DFT results

With r2SCAN, we obtain for a Si_{C} center (site 2 of 3) in HfTi3Mo4C8 (space group #2) (1 of 24 replaced) a lattice parameter a of 5.403 Å, a lattice constant b of 5.419 Å, a c of 6.245 Å, an avg. dopant–NN distance (6 neighbors) of 2.424 Å and a change in cell volume per atom of 3.003 %. Calculations on Cd substituting for Ag (2-fold site) in AgSbS2 (space group P-1) (1 in 8) with r2SCAN yield a lattice parameter a of 4.655 Å, a lattice constant b of 6.776 Å, a c of 13.36 Å, an avg. dopant–NN distance (2 neighbors) of 2.458 Å and a change in cell volume per atom of 0.124 %. Calculations on an O_{C} center in rock salt ThC (1 of 16 replaced) with r2SCAN yield a lattice parameter a of 5.355 Å, an avg. dopant–NN distance (6 neighbors) of 2.707 Å and a change in cell volume per atom of -0.387 %. Calculations on Mg5SeTe4 (space group #119) with HSE06 yield a lattice parameter a of 4.500 Å, a c of 31.64 Å, a density of 3.684 g/cc, an average distance from each atom to its closest neighbor of 2.736 Å and a mean nearest-neighbour (NN) distance of selenium for a coordination number of 4 of 2.623 Å. With r2SCAN, we obtain for Lu substituting for Mg in MgO2 (space group Pa-3) (1 in 16) a lattice parameter a of 4.874 Å, an avg. dopant–NN distance (6 neighbors) of 2.199 Å and a change in cell volume per atom of 2.498 %. With HSE06, we obtain for Te substituting for Br in a sheet of Sc2O2ClBr (1 in 4) a lattice parameter a of 3.538 Å, a lattice constant b of 3.936 Å, a height difference Δz between the highest and lowest atoms of 6.003 Å, an avg. dopant–NN distance (2 neighbors) of 2.936 Å and an areal strain based on area per atom of 0.454 %. Calculations on a Pt_{Cu} center (site 1 of 3) in La2NiCu3Si4 (space group #115) (1 of 9 replaced) with PBEsol yield a lattice parameter a of 4.114 Å, a c of 9.754 Å, an avg. dopant–NN distance (4 neighbors) of 2.409 Å and a change in cell volume per atom of 0.752 %. With r2SCAN, we obtain for a Na_{Li} center in elpasolite K2LiAlH6 (1 of 4 replaced) a lattice parameter a of 7.833 Å, an avg. dopant–NN distance (6 neighbors) of 2.190 Å and a change in cell volume per atom of 2.741 %. Calculations on Fe3AlGe (space group #166) with PBEsol yield a lattice parameter a of 4.983 Å, a c of 17.86 Å, a density of 6.932 g/cc, an average distance from each atom to its closest neighbor of 2.444 Å and a shortest nearest-neighbor distance of 2.432 Å. Calculations on Zr3VIn2C2 (space group #156) with r2SCAN yield a lattice parameter a of 3.291 Å and a c of 14.61 Å. With r2SCAN, we obtain for a Nb_{Ti} center in hexagonal TiB2 (12.5% Nb substitution) a lattice parameter a of 3.035 Å, a c of 3.235 Å, an avg. dopant–NN distance (12 neighbors) of 2.404 Å and a change in cell volume per atom of 1.081 %. Calculations on Zr6FeSi2 (space group #157) with r2SCAN yield a lattice parameter a of 7.531 Å and a c of 3.513 Å. With r2SCAN, we obtain for HfZrPd2Cu2Al2 (space group #115) a lattice parameter a of 4.448 Å and a c of 6.335 Å. Calculations on In substituting for Ti in B2 TiCo (space group Pm-3m) (1 in 16) with r2SCAN yield a lattice parameter a of 2.996 Å, an avg. dopant–NN distance (8 neighbors) of 2.678 Å and a change in cell volume per atom of 0.735 %. Calculations on Ni8N (space group #225) with r2SCAN yield a lattice parameter a of 7.147 Å. In the lab, Ni8N (Fm-3m) shows a = 7.25 Å (film, electron diffraction). With PBEsol, we obtain for a sheet of Nb3ReSe8 a lattice parameter a of 3.362 Å, a lattice constant b of 11.65 Å and a height difference Δz between the highest and lowest atoms of 3.375 Å. Calculations on Sb2Se3 (space group C2/m) with HSE06+D3 yield a lattice parameter a of 6.944 Å, a lattice constant b of 4.008 Å, a c of 10.00 Å, a density of 5.894 g/cc, an average distance from each atom to its closest neighbor of 2.814 Å and a mean nearest-neighbour (NN) distance of antimony for a coordination number of 6 of 2.874 Å. As measured, Sb2Se3 (orthorhombic, Pnma) has a density of 5.81 g/cm³ (298 K). Calculations on an In_{Cd} center in Ba2CdSe3 (space group #62) (1 of 8 replaced) with r2SCAN yield a lattice parameter a of 9.280 Å, a lattice constant b of 4.581 Å, a c of 18.02 Å, an avg. dopant–NN distance (4 neighbors) of 2.691 Å and a change in cell volume per atom of 0.645 %. With r2SCAN, we obtain for Tc substituting for Ru in RuAl2 (space group Fddd) (1 in 8) a lattice parameter a of 4.694 Å, a lattice constant b of 7.989 Å, a c of 8.835 Å, an avg. dopant–NN distance (10 neighbors) of 2.639 Å and a change in cell volume per atom of 0.450 %. With r2SCAN, we obtain for a Zn_{Ge} center in Co6BGe2 (space group #189) (1 of 6 replaced) a lattice parameter a of 6.315 Å, a c of 2.803 Å, an avg. dopant–NN distance (11 neighbors) of 2.509 Å and a change in cell volume per atom of 1.079 %. Calculations on Nb3Mo3PbGe (space group R3) with r2SCAN yield a lattice parameter a of 7.268 Å, a c of 8.922 Å, a density of 10.33 g/cc, an average distance from each atom to its closest neighbor of 2.590 Å and a mean nearest-neighbour (NN) distance of germanium for a coordination number of 12 of 2.859 Å. With r2SCAN, we obtain for a P_{As} center in Cu2AsO4 (space group #141) (1 of 4 replaced) a lattice parameter a of 5.568 Å, a c of 10.14 Å, an avg. dopant–NN distance (4 neighbors) of 1.550 Å and a change in cell volume per atom of -1.145 %. Calculations on RbNbAsO5Cl (space group #129) with HSE06 yield a lattice parameter a of 6.681 Å and a c of 7.901 Å. Calculations on a Sr_{Pb} center in PbBrI (space group #62) (1 of 8 replaced) with r2SCAN yield a lattice parameter a of 8.841 Å, a lattice constant b of 4.495 Å, a c of 10.76 Å, an avg. dopant–NN distance (8 neighbors) of 3.340 Å and a change in cell volume per atom of -0.908 %. Calculations on Ge substituting for As (7-fold site) in CaAs2 (space group Pnma) (1 in 16) with r2SCAN yield a lattice parameter a of 6.948 Å, a lattice constant b of 3.755 Å, a c of 10.65 Å, an avg. dopant–NN distance (2 neighbors) of 2.497 Å and a change in cell volume per atom of 0.055 %. With PBEsol, we obtain for Zn substituting for Al in Ce3AlC (space group Pm-3m) (1 in 8) a lattice parameter a of 4.851 Å, an avg. dopant–NN distance (12 neighbors) of 3.435 Å and a change in cell volume per atom of -0.182 %. With HSE06, we obtain for Ga2Al3AsSb4 (space group #8) a lattice parameter a of 22.29 Å, a lattice constant b of 4.294 Å, a c of 6.052 Å, a density of 4.661 g/cc, an average distance from each atom to its closest neighbor of 2.587 Å and an angle between the a and c axes of the conventional cell of 105.7 deg. With r2SCAN, we obtain for Ag19AuSn8 (space group #1) a lattice parameter a of 7.263 Å, a lattice constant b of 9.284 Å and a c of 9.311 Å. With r2SCAN, we obtain for Ba substituting for K in FrKCl2 (space group R-3m) (1 in 7) a lattice parameter a of 4.732 Å, a c of 23.65 Å, an avg. dopant–NN distance (6 neighbors) of 3.193 Å and a change in cell volume per atom of 0.877 %. Calculations on SnGe3Se3Te (space group #8) with r2SCAN yield a lattice parameter a of 14.79 Å, a lattice constant b of 4.065 Å, a c of 6.991 Å, a density of 5.592 g/cc, an average distance from each atom to its closest neighbor of 2.663 Å and an angle between the a and c axes of the conventional cell of 97.99 deg. Calculations on P substituting for O (4-fold site) in fergusonite LuNbO4 (space group C2/c) (12.5% P) with HSE06 yield a lattice parameter a of 7.409 Å, a lattice constant b of 11.51 Å, a c of 5.230 Å, a mean separation between the doped site and its nearest neighbour (NN) of 2.508 Å and a change in cell volume per atom of 12.36 %. Calculations on a Sb_{Te} center (next to 4 Pb and 2 Sn) in PbSnSeTe (space group #25) (1 of 8 replaced) with r2SCAN yield a lattice parameter a of 4.411 Å, a lattice constant b of 6.253 Å, a c of 9.077 Å, an avg. dopant–NN distance (6 neighbors) of 3.143 Å and a change in cell volume per atom of -0.325 %.